| Compound | Space group | Method | Bulk modulus [GPa] | experimental value |
|---|---|---|---|---|
| Cd6InSb4I3 | Fm-3m | r2SCAN+rVV10 | 15 | - |
| ZnAlAsSe | R3m | r2SCAN+rVV10 | 72 | - |
| Ta5NbC3 | #157 | DFT (r2SCAN) | 267 | - |
| Ge5As4P25 | P1 | r2SCAN+rVV10 | 50 | - |
| Mg4RhPd | #123 | DFT (r2SCAN) | 69 | - |
| CuWMoO7 | #2 | DFT (r2SCAN) | 61 | - |
| Cs2Se2S | Pmn21 | DFT (r2SCAN) | 13 | - |
| Sc3InO6 | R-3 | DFT (r2SCAN) | 177 | - |
| NaInSb3As | Pnma | DFT (r2SCAN) | 26 | - |
| ScIr(BO3)2 | R-3 | DFT (r2SCAN) | 204 | - |
| Bi4Ta6Nb12O13 | #123 | DFT (r2SCAN) | 151 | - |
| Sc3Se4 | #65 | r2SCAN+rVV10 | 69 | - |
| Cu2CdPtO4 | #65 | r2SCAN+U | 160 | - |
| NaAu4Ga2 | #14 | r2SCAN+rVV10 | 97 | - |
| Ba2AuP | Fm-3m | r2SCAN+rVV10 | 44 | - |
| Mo2Os7C | #187 | DFT (r2SCAN) | 393 | - |
| ZrB12 | Fm-3m | DFT (r2SCAN) | 239 | bulk modulus 234 GPa (from elastic constants measured at low temperature) |
| Dy2MgSi2 | #127 | DFT (r2SCAN) | 83 | - |
| AgGaTe2 | I-42d | r2SCAN+rVV10 | 49 | bulk modulus 35.7 GPa (chalcopyrite) |
| NbMoGeAs3 | Cm | DFT (r2SCAN) | 138 | - |
| ZrNbC2 | P4/nmm | DFT (r2SCAN) | 266 | - |
| La4Rh3 | #220 | DFT (r2SCAN) | 61 | - |
| Ca2AuP | #225 | DFT (r2SCAN) | 59 | - |
| Pd6AuSb | #225 | DFT (r2SCAN) | 172 | - |